Computed values

| Crystal | Symmetry | Case | Method | Remark | Result | experimental value |
|---|---|---|---|---|---|---|
| WMo | Cmmm | (100) surface, 9.4 Å film | DFT-PBEsol | - | surface energy 3.95 J/m² | - |
| trigonal InAuNiSn | #156 | - | MACE-MPA-0 (machine-learned potential) | - | bulk modulus 83 GPa | - |
| orthorhombic Sr5CaSnGeO2 | #38 | - | DFT-PBEsol | doubtful | shear modulus (Hill average) 38.90 GPa; Young's modulus (Hill average) 92.90 GPa; Poisson's ratio (Hill average) 0.194; longitudinal speed of sound in a polycrystal 4.685 km/s; transverse speed of sound in a polycrystal 2.886 km/s; elastic Debye temperature 324.5 K | - |
| (100)-oriented tetragonal BaSrSi4 surface | #119 | 4.5 Å film | vdW-DF-cx | doubtful: it includes the strain energy of another functional's geometry | surface energy 1.05 J/m² | - |
| AgCuNiSn | F-43m | (110) surface, 6.6 Å film | DFT (LDA) | doubtful: it includes the strain energy of another functional's geometry | surface energy 1.32 J/m² | - |
| Cd4S3Te | R-3m | In substituting for Cd (next to 6 S), 1 in 16 | DFT (r2SCAN) | - | lattice constant a 3.968 Å; lattice constant c 39.22 Å; mean distance from the doped site to its 6 nearest neighbours 2.726 Å; change in volume per atom 0.700 % | - |
| (001)-oriented cubic CdO surface | #225 | 11.9 Å film | DFT (r2SCAN) | - | calculated band gap 0.15 eV | bulk CdO (Fm-3m): optical gap 2.5 eV |
| Ge2Si | I-4m2 | - | DFT-PBE | - | volume 22.7 Å³ per atom | - |
| monoclinic HfTaSe2Te2 | #6 | nanosheet, 1 layer | PBE+D3(BJ) | - | cleavage energy 0.56 J/m² | - |
| trigonal Li2MgAg3 | #164 | - | DFT-PBE | - | density 5.904 g/cm³; mean distance to the nearest neighbour 2.769 Å; lattice constant a 4.578 Å; lattice constant c 5.606 Å; mean distance from Mg to its 8 nearest neighbours 2.828 Å; mean distance from Li to its 8 nearest neighbours 2.793 Å | - |
| trigonal PtMoSe3Te | #156 | - | rev-vdW-DF2 | - | density of states within about 0.4 eV of the Fermi level 0.471 states/eV per atom | - |
| rhombohedral HfNi3 | #166 | - | SevenNet-0 (machine-learned potential) | - | formation energy -0.52 eV per atom | HfNi3 (P63/mmc): formation enthalpy -200 kJ/mol |
| Sc2GaAlO6 | Cm | N substituting for O (next to 1 Al, 1 Ga and 2 Sc), 1 in 24 | DFT-PBE | - | net spin moment of the cell 1 μB; largest spin moment on one atom 0.708 μB | - |
| (110)-oriented monoclinic WP2 surface | - | 8.7 Å film | DFT (LDA) | - | density of states within about 0.2 eV of the Fermi level 0.481 states/eV per atom | - |
| (010)-oriented monoclinic Ga4PAs3 surface | #8 | 6.0 Å film | MS2 | - | ionization potential 5.31 eV | - |
| tetragonal Ti2VN3 | #139 | Co_V center, 1 in 5 | vdW-DF-C09 | - | density of states within about 0.4 eV of the Fermi level 0.563 states/eV per atom | - |
| In2TeSe | R3m | sheet, 1 layer | MACE-MPA-0+D3(BJ) (machine-learned potential) | - | formation energy -0.30 eV per atom | - |
| ZrSnS2Te2 | - | sheet | revPBE | - | density of states within about 0.4 eV of the Fermi level 0.324 states/eV per atom | - |
| NiO | - | sheet | DFT-PBEsol | - | density of states within about 0.4 eV of the Fermi level 0.960 states/eV per atom; spin polarisation near the Fermi level -50.96 %; largest spin moment on one atom 0.857 μB | - |
| wurtzite BN | - | neutral V_N center, 48-atom cell | DFT (r2SCAN) | - | net spin moment of the cell 1 μB; largest spin moment on one atom 0.218 μB | - |
| (001)-oriented cubic PdSbTe surface | #198 | 6.6 Å film | DFT (r2SCAN) | - | ionization potential 4.79 eV | - |
| (11-20)-oriented rhombohedral MgCdSTe surface | #160 | 6.5 Å film | SevenNet-0 (machine-learned potential) | - | surface energy 0.30 J/m² | - |
| YScN2 | C2/m | (010) surface, 6.6 Å film | DFT-PBEsol | - | surface energy 2.26 J/m² | - |
| (100)-oriented monoclinic Mg4ZnO5 surface | #12 | 8.6 Å film | DFT-PBEsol | doubtful: the gap is so narrow that the bands may be crossed or inverted | calculated band gap 0.07 eV | - |